compound & space group & case & method & volume [A^3/atom] & experimental value \\
\hline
In₂Al₅P₃As₄ & R3m, No. 160 & ε_[0001] = -1.5%, uniaxial & GGA-PBEsol & 23.0 & - \\
RbCaH₃ & Pm-3m, No. 221 & - & LDA & 17.1 & volume 18.80 Å³/atom (diffraction) \\
Mg5ZnO6 & P-6m2 & -1% biaxial strain in the (11-20) plane & rigid-ion Morse (force field) & 11.1 & - \\
TaFePtPd & I-4m2 & - & MS1 & 14.5 & - \\